DFT results

| Crystal | Space group | System | Method | Remark | Result | observed |
|---|---|---|---|---|---|---|
| L10 AgAu | P4/mmm | under uniaxial strain of +3% in the [100] direction | DFT (PBE) | - | density of states within about 0.2 eV of the Fermi level 0.295 states/eV per atom; mean Fermi velocity 12.50 10⁵ m/s; energy relative to the unstrained cell 2.490 meV/atom; uniaxial stress, positive in tension 1.555 GPa | - |
| Ti₃HfO₈ | P2/c | P2/c-ordered, unlike-pair fraction 25% | DFT (PBE) | doubtful: it includes the strain energy of another functional's geometry | energy relative to the C222 order -0.913 meV/atom | - |
| CeLaCu4 | F-43m | - | PET-OMat-S (machine-learned potential) | without LO-TO splitting | highest zone-center phonon 176 cm-1 | - |
| GaIn₄Sb₅ | Cm | - | DFT (PBE) | - | volume 35 Å³/atom | - |
| NbHf₃O₈ | P4̄m2 | pressure: 6 GPa | DFT (r2SCAN) | - | volume 11 Å³/atom | - |
| ScB₄As₅ | R3m | - | PET-OMat-S (machine-learned potential) | - | lowest optical phonon at the zone centre (negative if imaginary) -89.22 cm⁻¹ | - |
| cubic perovskite SrFeO3 | Pm-3m | no spin | DFT (PBEsol) | - | volume 11 Å³/atom | - |
| Nb₃HfN₄ | R3̄m | pressure: 6 GPa | DFT (PBEsol) | - | volume 11 Å³/atom | - |
| MoTiSnSe₆ | Cm | - | rev-vdW-DF2 | - | volume 23 Å³/atom | - |
| AlB₂N₃ | Cmc2₁ | - | HSE06+D3(BJ) | - | calculated smallest direct gap 5.779 eV | - |
| MoTaV₂C₄ | C2/m | - | DFT (r2SCAN) | - | density of states within about 0.2 eV of the Fermi level 0.429 states/eV per atom | - |
| GaGdGe | P6̄m2 | - | DFT (r2SCAN) | - | mean Fermi velocity 5.148 10⁵ m/s; largest spin moment on one atom 6.812 μB | - |
| In₃AlGa₄P₈ | R3m | - | MACE-MPA-0 (machine-learned potential) | - | volume 23 Å³/atom | - |
| CoPd₅Si₂Ge | Pm | - | DFT (PBEsol) | - | lattice constant a 6.290 Å; lattice constant b 3.519 Å; lattice constant c 6.364 Å; density 9.724 g/cm³; mean distance to the nearest neighbour 2.390 Å; β of the conventional cell 119.3 ° | - |
| stannite-type CZTSe | - | - | DFT (PBEsol) | - | volume 23 Å³/atom | volume = 22.93 Å³/atom (diffraction) |
| SnHfZn₂N₄ | Pc | pressure: 4 GPa | DFT (PBE) | - | electron effective mass 0.21 m_e | - |